| Crystal | Symmetry | experiment | Theory | Result |
|---|---|---|---|---|
| tetragonal VFe9Al2 | P4/mmm, #123 | - | r2SCAN | imaginary part of the dielectric constant due to interband transitions at 3 eV 15; imaginary part of the dielectric constant due to interband transitions at 5 eV 6.1 |
| orthorhombic Y2Fe2Rh2IrB4 | Fmmm, #69 | - | r2SCAN | Vzz(B) 0.94 ×10²¹ V/m²; B quadrupolar asymmetry parameter ηQ 0.60; absolute value of the nuclear quadrupole coupling constant of boron 0.926 MHz; highest nuclear quadrupole resonance frequency of boron 0.490 MHz |
| rhombohedral Ba4PtO6 | R-3c, #167 | - | r2SCAN | electron density-of-states effective mass 9.0 m_e; NC (300 K) 6.7e+20 cm⁻³; spacing of the two lowest CBs 0.00 eV; effective mass of holes 1.6 m_e; hole DOS effective mass 1.5 m_e; NV (300 K) 4.7e+19 cm⁻³ |
| M′-type SmTaO4 | - | - | r2SCAN | elastic constant C44 70.7 GPa; elastic constant C55 74.7 GPa; elastic constant C66 74.1 GPa; elastic constant C15 19.2 GPa; elastic constant C25 -10.0 GPa; elastic constant C35 10.8 GPa |
| hexagonal Hf4GaC2S | P-6m2, #187 | - | r2SCAN | incompressibility 163 GPa |
| monoclinic CsBiPdF6 | Cm, #8 | - | r2SCAN | E(VB) − E(VB−1) 0.17 eV |
| triclinic C4H14N16O2 | P-1, #2 | - | r2SCAN+rVV10 | electron effective mass at 7° from the a axis 17 m_e |
| monoclinic AsP | C2/m, #12 | AsP (alloy, Cmce): band gap = 0.23 eV (FTIR absorption) | r2SCAN+SOC | r2SCAN band gap with spin-orbit coupling 0.11 eV |
| PrIrP | I41md | - | r2SCAN | lightness (L*) 76; CIELAB red-green coordinate a* -2; yellowness (b*) 3; C* (CIELAB color) 4 |
| triclinic RbKSnSe2S | P-1, #2 | - | r2SCAN+rVV10 | absolute value of the nuclear quadrupole coupling constant of potassium 1.09 MHz; highest nuclear quadrupole resonance frequency of potassium 0.556 MHz; Vzz(Sn) -13.1 ×10²¹ V/m²; Sn quadrupolar asymmetry parameter ηQ 1; Vzz(S) 15.9 ×10²¹ V/m²; S quadrupolar asymmetry parameter ηQ 0.10 |
| rhombohedral Rb2KAg3Bi2 | R-3m, #166 | - | r2SCAN+rVV10 shifted to the HSE06 gap | n⊥c (λ = 589 nm) 4.08; refractive index at 589 nm for light polarized along c 4.68 |
| tetragonal ZrPt9Sn2 | P4/mmm, #123 | - | r2SCAN | rigidity modulus 73.6 GPa; elastic modulus 199 GPa; Poisson's ratio 0.35; D_calc 17.7 g/cm³; hydrostatic bulk modulus 225 GPa; A^U 0.29 |
| BaYbCdSb2 | Cmc21 | - | r2SCAN+rVV10 | electronic density of states at the Fermi level N(EF) 0.26 per eV per atom |
| triclinic Rb2CoPu3O12 | P-1, #2 | - | r2SCAN+U | mean Bader atomic volume of rubidium 27.5 Å³; mean Bader atomic volume of cobalt 8.0 Å³; mean Bader atomic volume of plutonium 14.0 Å³; mean Bader atomic volume of oxygen 14.8 Å³ |
| trigonal Cu2GaAlO4 | P-3m1, #164 | - | r2SCAN | elastic constant C11 286 GPa; elastic constant C12 88.2 GPa; elastic constant C13 101 GPa; elastic constant C33 556 GPa; elastic constant C44 36.5 GPa; elastic constant C14 -0.7 GPa |
| Pd3In2Se2 | R-3m | - | r2SCAN | Se 4p electron count per atom (filled states) 4.3; occupied Se 4p band center relative to the Fermi level -3.84 eV |
| tetragonal TbRh4B4 | P42/nmc, #137 | - | r2SCAN | mean atomic volume 12 Å³/atom |
| rhombohedral Sc4RhCu2Ag | R-3m, #166 | - | r2SCAN | Sc 3d electron count per atom (filled states) 1.9; occupied Sc 3d band center relative to the Fermi level -2.03 eV; Rh 4d electron count per atom (filled states) 8.4; occupied Rh 4d band center relative to the Fermi level -2.87 eV; Cu 3d electron count per atom (filled states) 9.7; occupied Cu 3d band center relative to the Fermi level -3.29 eV |
| orthorhombic Zr2GaP | Cmcm, #63 | - | r2SCAN | rigidity modulus 64.5 GPa; elastic modulus 166 GPa; Poisson's ratio 0.29; D_calc 6.20 g/cm³; hydrostatic bulk modulus 128 GPa; A^U 1.7 |
| Zn6GaAl5 | Cmmm | - | r2SCAN | lightness (L*) 91; CIELAB red-green coordinate a* -1; yellowness (b*) -6; C* (CIELAB color) 6 |
| rhombohedral Sc4CuAu2Zn | R-3m, #166 | - | r2SCAN | Vzz(Cu) 0.30 ×10²¹ V/m²; Cu quadrupolar asymmetry parameter ηQ 0.00; absolute value of the nuclear quadrupole coupling constant of copper 1.60 MHz; highest nuclear quadrupole resonance frequency of copper 0.799 MHz; Vzz(Zn) -0.51 ×10²¹ V/m²; Zn quadrupolar asymmetry parameter ηQ 0.00 |
| tetragonal CaPdIn6 | P4/mmm, #123 | - | r2SCAN | lightness (L*) 86; CIELAB red-green coordinate a* 0.00; yellowness (b*) -2; C* (CIELAB color) 2 |
| tetragonal YPt6Cu | P4/mmm, #123 | - | r2SCAN | mean Bader atomic volume of yttrium 11.9 Å³; mean Bader atomic volume of platinum 17.4 Å³; mean Bader atomic volume of copper 10.2 Å³ |
| triclinic C10H19N2O5P | P-1, #2 | - | HSE06 | calculated E_gap 6.8 eV |
| Sr(H2SO4)(HSO4)2 | P-1 | - | r2SCAN+rVV10 | elastic constant C44 13.9 GPa; elastic constant C55 20.7 GPa; elastic constant C66 37.2 GPa; elastic constant C14 -1.9 GPa; elastic constant C15 0.6 GPa; elastic constant C16 1.3 GPa |
| post-perovskite CaRuO3 | - | - | r2SCAN | total magnetic moment per atom 0.0 Bohr magnetons per atom |
| Li4NiOsO6 | C2 | - | r2SCAN+U | size of the spin moment per nickel atom with spin-orbit interaction included 1.63 μ_B; size of the spin moment per osmium atom with spin-orbit interaction included 0.88 μ_B |
| NiTaO(PO4)2 | Pnma | - | HSE06 | largest sphere-integrated Ni moment magnitude 1.82 μ_B; largest sphere-integrated O moment magnitude 0.36 μ_B |
| KTlBa2F8 | P2/m | - | r2SCAN | Vzz(Ba) 8.35 ×10²¹ V/m²; Ba quadrupolar asymmetry parameter ηQ 0.17; absolute value of the nuclear quadrupole coupling constant of barium 47.7 MHz; highest nuclear quadrupole resonance frequency of barium 23.9 MHz |
| tetragonal CaYRh4Ge4 | P4/mmm, #123 | - | r2SCAN | Vzz(Ca) -1.82 ×10²¹ V/m²; Ca quadrupolar asymmetry parameter ηQ 0.00; absolute value of the nuclear quadrupole coupling constant of calcium 1.80 MHz; highest nuclear quadrupole resonance frequency of calcium 0.385 MHz; Vzz(Y) -3.94 ×10²¹ V/m²; Y quadrupolar asymmetry parameter ηQ 0.00 |
| C8H8FNO | Cc | - | r2SCAN+rVV10 | C 2p electron count per atom (filled states) 2.7; mean energy of the filled carbon 2p states measured from the valence band edge -5.22 eV; H 1s electron count per atom (filled states) 0.6; mean energy of the filled hydrogen 1s states measured from the valence band edge -6.01 eV; O 2p electron count per atom (filled states) 4.7; mean energy of the filled oxygen 2p states measured from the valence band edge -3.39 eV |
| triclinic C11H11CdN3O8 | P-1, #2 | - | r2SCAN+rVV10 | mean atomic volume 10 Å³/atom |